Q: What does r2SCAN+rVV10 give for SnI₄ (P4̄3m)?
A: The average volume per atom is 45.0 Å3/atom.
In experiments on SnI4 (Pa-3), the volume is 46.07 Å³/atom (diffraction).

Task: estimate the G0W0 with spin-orbit coupling result for ordered HgBr₀.₅Cl₀.₅ (I4mm).
Answer: calculated band gap 3.60 eV

Q: What does r2SCANh give for Cd₂AlPN₄ (I4̄)?
A: The calculated band gap is 2.70 eV.

Q: What does r2SCAN linear response give for Fe(OH)2F (C2) (transition: Néel)?
A: The θ_CW (linear response) is -673 K, the linear-response magnon bandwidth W is 82 meV and the spin-wave velocity (linear response) is 27.4 km s⁻¹.

Q: What does DFT (PBE) give for DyRh₂Si₂ (I4/mmm)?
A: The average volume per atom is 16.4 Å3/atom.

Q: What does r2SCAN meta-GGA give for TlBaLaCuO₅ (P4mm)?
A: The E_f is -2.10 eV atom⁻¹.

Task: estimate the r2SCAN meta-GGA result for KMo₃S₃ (P6₃/m).
Answer: average volume per atom 21.4 Å3/atom

Q: What does r2SCAN+U give for Ba₂AgUO₆ (I4/mmm)?
A: The calculated density is 7.40 g cm⁻³ and the E_hull (compound itself excluded from the hull) is 59 meV atom⁻¹.

Q: What does r2SCAN meta-GGA give for Ca₂La₄Bi₃ (I4/mmm)?
A: The calculated density is 6.88 g cm⁻³, the E_hull (compound itself excluded from the hull) is 5 meV atom⁻¹, the cohesive energy E_c is 3.89 eV atom⁻¹ and the total density of states (TDOS) at E_F is 0.70 per eV per atom.

Q: What does r2SCAN meta-GGA give for tulameenite (FePt₂Cu)?
A: The maximum atomic magnetic moment μ_max is 3.50 μB, the J_s is 0.00 T, the spin polarization ratio at the Fermi energy (absolute value) is 0.0 % and the FM stabilisation energy against the most favourable competing order is -141 meV per magnetic atom.

Task: estimate the HSE06 with spin-orbit coupling result for CuNbO₃ (C2/m).
Answer: offset of the smallest direct gap above the band gap from the HSE06 hybrid functional with spin-orbit interaction 0.05 eV

Task: estimate the HSE06 hybrid DFT result for BiGaTeO₆ (P312).
Answer: calculated smallest valence-to-conduction band separation at the same k-point 3.83 eV, calculated density 7.23 g cm⁻³ and E_hull (compound itself excluded from the hull) -34 meV atom⁻¹
Experimentally, it has a band gap of 3.49 eV (298 K, UV-vis diffuse reflectance).

Task: estimate the HSE06 hybrid DFT result for BeCO₃·H₂O (Pc).
Answer: E_f -1.61 eV atom⁻¹

Q: What does r2SCAN meta-GGA give for MoO₃ (Cmcm)?
A: The r2SCAN electronic dielectric constant is 7.09.
In the lab, MoO3 (Pnma) shows an electronic permittivity of 5.31.

Q: What does r2SCAN+D4 give for SiSBr₂ (P2₁/c)?
A: The calculated density is 3.01 g cm⁻³ and the E_hull (compound itself excluded from the hull) is 7 meV atom⁻¹.
Experimentally, SiSBr2 (phase not stated) has a density of 2.945 g/cm³ (orthorhombic, X-ray density).

Task: estimate the r2SCAN meta-GGA result for Mn3GaN (Pm-3m).
Answer: calculated density 6.51 g cm⁻³, cohesive energy E_c 3.87 eV atom⁻¹ and total density of states (TDOS) at E_F 0.53 per eV per atom

Q: What does r2SCAN meta-GGA give for Y₂MgFe₃ (R3̄m)?
A: The net spin moment is 0.00 μ_B/atom.

Q: What does r2SCAN meta-GGA give for ordered Ga₀.₅Al₀.₅P (R3m)?
A: The calculated density is 3.23 g cm⁻³ and the E_hull (compound itself excluded from the hull) is 3 meV atom⁻¹.

Q: What does r2SCAN meta-GGA give for PtAu (P4/mmm)?
A: The calculated density is 19.85 g cm⁻³, the cohesive energy E_c is 4.53 eV atom⁻¹ and the total density of states (TDOS) at E_F is 0.71 per eV per atom.

Q: What does r2SCAN+U give for CsO₂ (Fmmm)?
A: The E_f is -1.04 eV atom⁻¹.
Experimentally, CsO2 (I4/mmm) has a formation enthalpy of -286.2 kJ/mol (single crystal, 298 K).

Task: estimate the r2SCAN+U result for KCuMnF₇ (Imma).
Answer: average volume per atom 14.1 Å3/atom

Q: What does r2SCAN meta-GGA give for EuZr(BO₃)₂ (R3̄c) (remark: the magnetic order is undecided)?
A: The net spin moment is 0.70 μ_B/atom.

Task: estimate the the learned potential PET-MAD, at its own relaxed structure and not DFT's result for BaBe₂AlP₃ (P4₂/mmc).
Answer: MLIP-relaxed volume 18.72 Å3/atom, E_f (MLIP energies, MLIP-relaxed geometries) -0.745 eV atom⁻¹ and formation energy with respect to competing phases, with relaxations and energies from the same ML interatomic potential 99 meV atom⁻¹

Task: estimate the r2SCAN+rVV10 result for SrCdO2 (R-3m).
Answer: average volume per atom 14.7 Å3/atom